Computed values

Crystal	Symmetry	System	measured	Method	Remark	Computed minimum direct energy gap [eV]
LaSc2S4I	P4/mmm	-	-	PBE	-	0.760
GeBiSbTe4	R-3m	at 2 GPa	GeBiSbTe4 (trigonal, R-3m) at ambient pressure: band gap = 0.2 eV	LDA	doubtful: the gap is so narrow that the bands may be crossed or inverted	0.055
cubic perovskite calcium stannate	-	-	-	HSE06@PBE	-	4.519
rhombohedral lanthanum gallate	-	-1.5% equibiaxial strain in (0001)	unstrained LaGaO3 (Pnma): band gap = 4.4 eV	rev-vdW-DF2	-	4.050